According to r²SCAN, KMn4P3 (space group P4/mmm) has a formation energy of -0.64 eV per atom.
At the r²SCAN level, WNbKO<sub>6</sub> (space group Ima2) shows a formation energy of -2.59 eV per atom.
At the GGA-PBE level, YCu2O4 (space group I41/a) shows a formation energy of -1.66 eV per atom.
According to GGA-PBE, tin tetrafluoride (space group I4/mmm) has a formation energy of -2.35 eV per atom. Measurements on it find a formation enthalpy of -1188 kJ/mol (298.15 K).
According to r2SCAN+rVV10, Hg<sub>2</sub>MoP<sub>2</sub>S<sub>2</sub> (space group P3m1) has a formation energy of -0.39 eV per atom.
According to GGA-PBE, Ca2CoReO6 (space group P21/c) has a formation energy of -2.08 eV per atom.
According to GGA-PBE, Ga<sub>2</sub>Ru<sub>2</sub>NdB (space group P4/mmm) has a formation energy of -0.59 eV per atom.
At the r2SCAN+U level, CoMn2F6 (space group P-31m) shows a formation energy of -2.71 eV per atom.
According to r²SCAN, Co<sub>2</sub>Nb<sub>4</sub>C (space group Fd-3m) has a formation energy of -0.30 eV per atom.
At the GGA-PBE level, MgBaGe (space group P4/nmm) shows a formation energy of -0.55 eV per atom.
According to HSE, SrMg(CO3)2 (space group R-3) has a formation energy of -2.24 eV per atom.
According to r2SCAN+rVV10, AgYTe<sub>2</sub> (space group P-3m1) has a formation energy of -1.08 eV per atom.
At the r²SCAN level, aluminium arsenate (space group Pbcn) shows a formation energy of -2.03 eV per atom. In experiments on AlAsO4 (P3121), the formation enthalpy is -1431.1 kJ/mol (298.15 K).
According to r2SCAN+rVV10, Al<sub>4</sub>BiSe<sub>5</sub> (space group Pmm2) has a formation energy of -0.81 eV per atom.
At the GGA-PBE level, titanium orthosilicate (space group P6<sub>4</sub>22) shows a formation energy of -2.89 eV per atom.
According to HSE, B-type scandium(III) oxide (space group C2/m) has a formation energy of -3.66 eV per atom. As measured, Sc2O3 (Ia-3) has a formation enthalpy of -1908 kJ/mol (298 K, Kubaschewski thermochemical tables).
At the r²SCAN level, half-Heusler SnCoTi shows a formation energy of -0.28 eV per atom.
According to r²SCAN, Zn<sub>4</sub>Mg<sub>2</sub>Pm (space group I4/mmm) has a formation energy of -0.25 eV per atom.
According to r2SCAN+rVV10, Bi2Te3 (space group P-3m1) has a formation energy of -0.27 eV per atom. In the lab, Bi2Te3 (R-3m) shows a formation enthalpy of -17.9 kcal/mol (298 K, EMF).
According to r2SCAN+U, V<sub>2</sub>KF<sub>7</sub> (space group I4/mmm) has a formation energy of -3.11 eV per atom.
At the GGA-PBE level, Pt<sub>3</sub>LiK (space group P-6m2) shows a formation energy of -0.12 eV per atom.
At the r2SCAN+rVV10 level, KGeBr3 (space group Imma) shows a formation energy of -1.13 eV per atom.
According to GGA-PBE, dizirconium silicide (space group I4/mcm) has a formation energy of -0.79 eV per atom. As measured, it has a formation enthalpy of -210 kJ/mol (298 K).
At the r2SCAN+U level, ScCrO4 (space group I41/amd) shows a formation energy of -2.65 eV per atom.